Calculated properties

1. Ti2Nb3 (#166): SevenNet-0 (machine-learned potential) bulk modulus B0 142 GPa
2. Ca5Se4Te (Immm): GW (G0W0@HSE06) calculated minimum direct band gap 3.576 eV
3. Li2O (#62): PBEsol (remark: without LO-TO splitting) highest Γ-point phonon frequency 670 1/cm [expt.: Li2O (antifluorite, Fm-3m): highest zone-centre phonon = 520 cm⁻¹ (powder, Raman spectroscopy)]
4. Nb2Ti3Ir (#166): HSE06 ΔEf -0.42 eV atom⁻¹